Simulation summary

According to r²SCAN+rVV10, Li2TlMgBr6 (P-1) has a volume of 26.6 Å³/atom. At the DFT (r2SCAN) level, Cs4Li2RuP4 (P-42m) shows a volume of 31.1 Å³/atom. At the r²SCAN+rVV10 level, ordered Mg0.75Cd0.25Te (P-43m, #215) shows a volume of 33.7 Å³/atom. At the r²SCAN+U level, Li2NiMn2O5 (Immm, #71) shows a volume of 9.1 Å³/atom. At the DFT (r2SCAN) level, ScHf9Ir3Si (P63/mmc, #194) shows a volume of 19.6 Å³/atom. At the DFT (r2SCAN) level, CuFe3O6 (Cm) shows a volume of 10.7 Å³/atom. At the r²SCAN+U level, LiNiOsO4 (Imma, #74) shows a volume of 10.9 Å³/atom. According to DFT (r2SCAN), SnBi2 (R-3m, #166) has a volume of 38.8 Å³/atom. At the DFT (r2SCAN) level, Li4Fe6O11 (C2/m, #12) shows a volume of 9.3 Å³/atom. At the DFT (r2SCAN) level, CuCd2Mn3O8 (P-1, #2) shows a volume of 11.6 Å³/atom. At the DFT (r2SCAN) level, RbInSn (P4/nmm, #129) shows a volume of 36.1 Å³/atom. According to DFT (r2SCAN), Na2Ir3PdB4 (C2, #5) has a volume of 14.3 Å³/atom. According to r²SCAN+rVV10, CsGaSe2-mC16 has a volume of 33.3 Å³/atom. At the DFT (r2SCAN) level, half-Heusler TiPtSn (F-43m, #216) shows a volume of 19.8 Å³/atom. When it is measured, the volume is 19.48 Å³/atom (diffraction). According to DFT (r2SCAN), PbF3 (R-3, #148) has a volume of 18.2 Å³/atom. According to r²SCAN+rVV10, Cs2CuPdF6 (I4/mmm) has a volume of 15.8 Å³/atom. At the r²SCAN+U level, B-Ta2O5 (nonmagnetic calculation) shows a volume of 12.0 Å³/atom. In experiments on Ta2O5 (Pmmm), the volume is 12.73 Å³/atom (diffraction). At the r²SCAN+U level, Mn2ClF3 (Imm2, #44) shows a volume of 15.6 Å³/atom. At the DFT (r2SCAN) level, ThRhAl (P-62m, #189) shows a volume of 20.5 Å³/atom. According to r²SCAN+rVV10, Mn4SnTe5 (C2221, #20) has a volume of 25.9 Å³/atom. According to DFT (r2SCAN), Hf3NiCu2Ga3 (P-62m, #189) has a volume of 15.5 Å³/atom. According to DFT (r2SCAN), Rb2Ti2O5 (R32, #155) has a volume of 21.6 Å³/atom. According to DFT (r2SCAN), FePd3C (R-3m) has a volume of 13.8 Å³/atom. According to DFT (PBE), Au2MnSn (Fm-3m, #225) has a volume of 19.0 Å³/atom.